First-principles data

triclinic Ni₃Mo₂O₁₁Se (space group P-1, triclinic) / r²SCAN+U / mean atomic volume: 11.8 A^3/atom; vs experiment: volume = 11.78 Å³/atom (293 K, diffraction)